Calculated properties

Compound	Symmetry	Functional	Result	experiment
titanium(III) phosphate	C2/c	r²SCAN+U	mean net atomic charge of Ti from Bader analysis 2.15 e; mean net atomic charge of P from Bader analysis 3.91 e; mean net atomic charge of O from Bader analysis -1.51 e	-
Y6Ir2Te3Se	C2/m	r²SCAN+rVV10	principal EFG component V_zz at the Se site -2.60 ×10²¹ V/m²; η of the EFG at Se 0.28	-
(ClO2)BF4	Cc	r²SCAN+rVV10	shear modulus 11.4 GPa; Young's modulus of elasticity 28.6 GPa; Poisson's ratio ν 0.25; theoretical density 2.57 g cm⁻³; K 17.9 GPa; universal anisotropy index A^U 1.2	-
C4H5CuN2S3	P21/c	r²SCAN+rVV10	cell volume per atom 12.2 Å³ per atom	volume = 13.02 Å³/atom (293 K, diffraction)
TaVMo14	Cmmm	r2SCAN	imaginary dielectric function ε_2 (interband only) at 0.5 eV 28; imaginary dielectric function ε_2 (interband only) at 0.75 eV 23; imaginary dielectric function ε_2 (interband only) at 1 eV 27; imaginary dielectric function ε_2 (interband only) at 1.25 eV 31; imaginary dielectric function ε_2 (interband only) at 1.5 eV 32; imaginary dielectric function ε_2 (interband only) at 2 eV 29	-
MgIn5	P-6m2	r2SCAN	400–700 nm absorption cross section per volume of a sphere in water in the small-particle limit 2.8 μm²/μm³; 700–1350 nm absorption cross section per volume of a sphere in water in the small-particle limit 0.79 μm²/μm³	-
Mg5Au3In	P63/mcm	r2SCAN	DOS at E_F 0.24 per eV per atom	-
HfTiMnRh	F-43m	r2SCAN	DOS at E_F 0.24 per eV per atom	-